Computed values

We ran GAM on GeSi<sub>5</sub>N<sub>8</sub> in F-43m, cubic (-1.6% [111] uniaxial strain) and found that its volume is 8 Å³ per atom.

When BaCaAu2Ag2 in P-3m1 is calculated with MS-B86bl, the density of states within about 0.2 eV of the Fermi level is 0.308 states/eV per atom.

We ran WC on YNi2Ga in P63/mmc and found that its density of states within about 0.2 eV of the Fermi level is 0.583 states/eV per atom.

We ran SevenNet-0 (machine-learned potential) on InAgAu<sub>2</sub> in C2/m, monoclinic (remark: without LO-TO splitting) and found that its highest zone-center phonon frequency is 115 cm⁻¹.

When wurtzite ZnS (+6.75% shear deformation between [1-100] and [0001]) is calculated with vdW-DF3-opt2 (remark: without LO-TO splitting), the highest zone-center phonon frequency is 332 cm⁻¹. Experiment gives unstrained ZnS (F-43m) a highest zone-centre phonon of 277 cm⁻¹ (Raman scattering at room temperature).

When L12 GaFe<sub>3</sub> (+1% (001) biaxial strain) is calculated with PET-OMat-S (machine-learned potential) (remark: without LO-TO splitting), the highest zone-center phonon frequency is 276 cm⁻¹.

We ran DFT-HSE06 on AlTa<sub>2</sub> in Fmmm, orthorhombic (remark: doubtful: it includes the strain energy of another functional's geometry) and found that its formation energy is -0.2 eV per atom. Measurements on AlTa2 (P42/mnm) find a formation enthalpy of -34.2 kJ/mol (298 K, Knudsen effusion mass spectrometry).

We ran DFT-r2SCAN on Sr<sub>2</sub>Ca<sub>2</sub>Cd<sub>2</sub>P<sub>2</sub>BiSb in Cm, monoclinic and found that its formation energy is -1.0 eV per atom.

We ran rVV10 on CuGaSTe in P-3m1 and found that its elastic constant C33 is 51.96 GPa, its elastic constant C44 is 4.04 GPa and its Poisson's ratio (Hill average) is 0.399.

We ran PET-MAD-S 1.6 (machine-learned potential) on MgScHf in I4mm and found that its shear modulus (Hill average) is 26.88 GPa, its Young's modulus (Hill average) is 69.34 GPa, its elastic constant C11 is 107.1 GPa, its elastic constant C12 is 7.79 GPa, its elastic constant C13 is 48.43 GPa and its elastic constant C33 is 72.86 GPa.

We ran r2SCAN+D3(BJ) on rhombohedral BiBaO<sub>3</sub> (-1.6% [0001] uniaxial strain) and found that its computed band gap is 0.4 eV.

When CdZnZrLu in I4/mmm, tetragonal is calculated with HSE12s, the bulk modulus is 81 GPa.

When AlGa<sub>4</sub>AgS<sub>8</sub> in P-42m, tetragonal is calculated with DFT-PBEsol, the shear modulus (Hill average) is 22.90 GPa, the Young's modulus (Hill average) is 58.30 GPa, the elastic constant C11 is 71.21 GPa, the elastic constant C12 is 46.15 GPa and the elastic constant C13 is 27.42 GPa.

When Al2BAs3 in Imm2 (+0.5% biaxial strain in the (100) plane) is calculated with TM, the energy relative to the unstrained cell is 0.640 meV/atom and the mean in-plane stress, positive in tension is 1.067 GPa.

When TaHfB<sub>4</sub> in P6/mmm, hexagonal is calculated with DFT-r2SCAN, the volume is 9 Å³ per atom.

We ran PET-MAD-S 1.6 (machine-learned potential) on Zn<sub>2</sub>CdMg in I4/mmm, tetragonal and found that its bulk modulus is 61 GPa.

When Al<sub>2</sub>Ga<sub>2</sub>N<sub>3</sub>As in P3m1, trigonal (+3% (0001) biaxial strain, out-of-plane dimension fixed) is calculated with LAK, the density of states within about 0.2 eV of the Fermi level is 0.075 states/eV per atom.

We ran PET-OMAD-S (machine-learned potential) on Ca<sub>4</sub>Sr<sub>2</sub>Ba<sub>2</sub>Si<sub>3</sub>Ge in I4mm, tetragonal and found that its volume is 32 Å³ per atom.

When TiTaNbIr in F-43m (-0.5% biaxial strain in the (001) plane) is calculated with DFT (LDA), the density of states within about 0.2 eV of the Fermi level is 0.748 states/eV per atom and the mean Fermi velocity is 3.681 10⁵ m/s.

When Hg<sub>7</sub>S<sub>2</sub>Se<sub>2</sub>Te<sub>3</sub> in C2/m, monoclinic is calculated with MS1 (remark: doubtful: it includes the strain energy of another functional's geometry), the formation energy is 0.0 eV per atom.

We ran PET-OMAD-S (machine-learned potential) on AgYSi in P6<sub>3</sub>mc, hexagonal (remark: without LO-TO splitting) and found that its highest zone-center phonon frequency is 300 cm⁻¹.

When CaN<sub>2</sub>Cl<sub>2</sub> in C2/m, monoclinic (+2.4% (001) biaxial strain) is calculated with vdW-DF3-opt2, the computed band gap is 5.2 eV.

We ran r2SCAN+rVV10 on W<sub>3</sub>S<sub>2</sub>Se<sub>4</sub> in P3m1, trigonal (remark: without LO-TO splitting) and found that its highest zone-center phonon frequency is 369 cm⁻¹.

We ran r2SCAN+D3(BJ) on RbKAuP in Ama2 (remark: doubtful: it includes the strain energy of another functional's geometry) and found that its formation energy is -0.6 eV per atom.